DFT results

With r2SCAN, we obtain for YZnSn (space group No. 74) (lattice fixed to that of YZnPb) a density of electronic states g(E) within roughly 0.2 eV on either side of the Fermi level of 0.650 states/eV per atom.
Calculations on SiGe (space group No. 194) with LDA (remark: doubtful) yield a density of electronic states g(E) within roughly 0.2 eV on either side of the Fermi level of 0.359 states/eV per atom.
With WC, we obtain for TiTaC (space group No. 156) a formation energy from the elements of -0.6 eV/atom.
Calculations on SiAs$_{2}$CSe$_{5}$ (space group No. 156) with r²SCAN+rVV10 (remark: doubtful) yield a density of electronic states g(E) within roughly 0.2 eV on either side of the Fermi level of 0.234 states/eV per atom.
Calculations on SnGeSi (space group No. 156) with PBE (remark: doubtful: it includes the strain energy of another functional's geometry) yield a formation energy from the elements of 0.1 eV/atom.
Calculations on NdZnSbO (space group No. 129) ((001) biaxial strain, ε = +0.75%) with LDA yield an ε$_{zz}$ (z normal to the (001) plane) of -0.858 %.
With PET-OMAD-S (machine-learned potential), we obtain for Mg$_{5}$Se$_{4}$Te (space group No. 119) a formation energy from the elements of -1.1 eV/atom.
Calculations on Ge$_{2}$Si (space group No. 164) with PET-OMAD-S (machine-learned potential) yield a volume of 22 Å3/atom.
Calculations on SnSiGe2 (space group P-4m2) (+2% biaxial strain in the (001) plane) with GFN1-xTB (tight binding) yield a volume of 26 Å3/atom.
Calculations on ilmenite NiTiO3 (space group R-3) (-2.4% biaxial strain in the (0001) plane) with PBE yield an ε$_{zz}$ (z normal to the (0001) plane) of 2.242 %.
Calculations on Ga$_{3}$AlO$_{6}$ (space group No. 8) ((100)-plane biaxial strain: +1%, cell clamped out of plane) with GFN1-xTB (tight binding) yield a total energy per atom referenced to zero strain of 1.817 meV/atom and an average in-plane stress (σ$_{xx}$ + σ$_{yy}$)/2 (tensile > 0) of 2.574 GPa.
Calculations on ZnSnF$_{6}$ (space group No. 6) ((100) biaxial strain, ε = -4.5%) with PET-OMAD-S (machine-learned potential) yield a volume of 12 Å3/atom. In experiments on unstrained ZnSnF6 (R-3), the volume is 13.55 Å³/atom (diffraction).
Calculations on TaNbC2 (space group R-3m) (-1.5% uniaxial strain along [1-100]) with PBEsol yield an a-axis length of 3.110 angstrom, a unit cell dimension c of 15.48 angstrom, a calculated density of 11.34 g/cm3, a nearest-neighbor distance averaged over all atoms of 2.205 angstrom, a min. Nb–1NN distance of 2.218 angstrom and a longest Nb–X distance (X = first-shell neighbor) of 2.231 angstrom.
Calculations on ScAlO3 (space group R32) (at 2 GPa) with PBEsol (remark: doubtful) yield a CBM effective mass of 1.80 m_e.
With PBE+D3(BJ), we obtain for HfSnS3Se (space group P3m1) a formation energy from the elements of -1.0 eV/atom.
With rev-vdW-DF2, we obtain for CrPtTe4 (space group P2/m) (at 2 GPa) a density of electronic states g(E) within roughly 0.2 eV on either side of the Fermi level of 0.367 states/eV per atom, a spin polarisation in the vicinity of the Fermi level of 14.37 % and a largest on-site spin moment of 2.783 Bohr magnetons.
Calculations on Rb$_{2}$CdSeSO$_{6}$ (space group No. 166) with PBEsol yield a CBM effective mass of 0.64 m_e.
With r2SCAN, we obtain for NbHfO4 (space group P-4m2) a density of electronic states g(E) within roughly 0.2 eV on either side of the Fermi level of 0.655 states/eV per atom.
With PBEsol, we obtain for Y$_{4}$Se$_{3}$ (space group No. 166) a density of electronic states g(E) within roughly 0.2 eV on either side of the Fermi level of 0.558 states/eV per atom, a shear modulus (VRH average) of 36.44 GPa, a Young's modulus (Voigt–Reuss–Hill average) of 93.69 GPa, a c$_{11}$ of 124.3 GPa, a c$_{12}$ of 32.25 GPa and a c$_{13}$ of 57.66 GPa.
Calculations on Ba$_{2}$RuTaO$_{6}$ (space group No. 123) with HSEsol yield a magnetic moment of 0.1 μ_B/atom.
Calculations on AgCd$_{2}$CCl (space group No. 25) (P4mm-type ordering) with r2SCAN yield a volume of 19 Å3/atom.
Calculations on hexagonal PtPb ((10$\bar{1}$0) biaxial strain, ε = -1%) with PBE yield a density of electronic states g(E) within roughly 0.2 eV on either side of the Fermi level of 0.509 states/eV per atom, an average band velocity magnitude at E$_{F}$ of 7.631 10⁵ m/s, a total energy per atom referenced to zero strain of 2.011 meV/atom and an average in-plane stress (σ$_{xx}$ + σ$_{yy}$)/2 (tensile > 0) of -1.449 GPa.
With HSE06, we obtain for a 2D sheet of Bi$_{3}$Sb$_{3}$Se$_{2}$STe$_{6}$ (in-plane uniaxial ε = +4.5%, ⊥ shortest lattice translation) (remark: doubtful) a conduction band minimum below the vacuum level of 5.1 eV.
With PET-OMat-S (machine-learned potential), we obtain for Y$_{2}$Mn$_{2}$N$_{3}$Cl$_{3}$ (space group No. 187) (remark: without LO-TO splitting) a highest phonon wavenumber at q = 0 (without LO–TO splitting) of 568 cm-1.